First-principles data

1. rhombohedral FeB2N3 [No. 155]: rev-vdW-DF2 maximum spin magnetic moment on a single atom 0.693 μB
2. monoclinic Fe5SbO8 [No. 5]: PBE+U maximum spin magnetic moment on a single atom 4.280 μB
3. monoclinic In2FeAlO6 [No. 12]: DFT (PBEsol) (remark: doubtful) maximum spin magnetic moment on a single atom 1.872 μB
4. orthorhombic RbFeTlF6 [No. 74]: DFT (r2SCAN) maximum spin magnetic moment on a single atom 4.240 μB
5. Ge2CrMoTe6, nanosheet: DFT (PBE) maximum spin magnetic moment on a single atom 2.922 μB
6. GdHfF7 [P21]: PBE+U maximum spin magnetic moment on a single atom 6.830 μB
7. trigonal Mn2Co2Ta2O9 [No. 165]: PBE+U maximum spin magnetic moment on a single atom 4.610 μB
8. NiSnO2Cl2, nanosheet, -0.75% uniaxial strain along the shortest lattice vector: rSCAN maximum spin magnetic moment on a single atom 1.604 μB
9. monoclinic TaRuO4 [No. 14], uniaxially strained by +3.6% along [001]: DFT-LDA maximum spin magnetic moment on a single atom 0.006 μB
10. tetragonal La2FeGaO6 [No. 123]: DFT (PBE) (remark: doubtful) maximum spin magnetic moment on a single atom 2.221 μB
11. monoclinic chromium(II) bromide [No. 12], P = 3 GPa: DFT-LDA (remark: not the ground state; doubtful: it relaxed to a cell whose proportions differ from the given one's by over 8%) maximum spin magnetic moment on a single atom 3.996 μB
12. rhombohedral Ba3LuCrO6 [No. 167]: PBE+U maximum spin magnetic moment on a single atom 2.920 μB
13. rhombohedral Bi2FeAlO6 [No. 146], +3% (0001) biaxial strain: vdW-DF-cx (remark: not the ground state) maximum spin magnetic moment on a single atom 3.945 μB
14. tetragonal Mg3FeTe4 [No. 115], +2.4% (110) biaxial strain: DFT-LDA maximum spin magnetic moment on a single atom 2.730 μB, strain energy per atom 3.706 meV atom⁻¹, average in-plane stress (tensile positive) 0.799 GPa
15. rhombohedral ordered MnS0.5Se0.5 [No. 166]: DFT (r2SCAN) maximum spin magnetic moment on a single atom 4.345 μB
16. tetragonal Gd2PbGe2 [No. 127]: PBE+U maximum spin magnetic moment on a single atom 6.960 μB
17. orthorhombic InCrO3 [No. 33]: r2SCAN+rVV10 maximum spin magnetic moment on a single atom 2.880 μB; vs expt.: InCrO3 (Pnma): ordered moment = 2.5 μB (for Cr, 1.5 K, neutron powder diffraction)
18. LaCrO3 [Pm-3m], on the lattice of LaVO3: DFT (r2SCAN) maximum spin magnetic moment on a single atom 2.712 μB; vs expt.: unstrained LaCrO3 (Pnma): ordered moment = 2.8 μB (powder, for Cr, neutron diffraction)
19. Na2Re2NiO7 [Cmcm]: PBE+U maximum spin magnetic moment on a single atom 1.730 μB
20. tetragonal Ti7Cu3Al4 [No. 99], -2% (001) biaxial strain: DFT (PBE) (remark: doubtful) maximum spin magnetic moment on a single atom 0.169 μB
21. tetragonal CaFe2S4 [No. 141]: DFT (r2SCAN) (remark: doubtful: the result may owe much to the strain of another method's geometry) maximum spin magnetic moment on a single atom 3.275 μB
22. cubic Sr2ZrMnO6 [No. 225]: PBE+U maximum spin magnetic moment on a single atom 3.010 μB
23. orthorhombic Na3Ca2VO6 [No. 70]: DFT (r2SCAN) maximum spin magnetic moment on a single atom 0.000 μB
24. trigonal Li2MnV3O8 [No. 159]: PBE+U maximum spin magnetic moment on a single atom 4.580 μB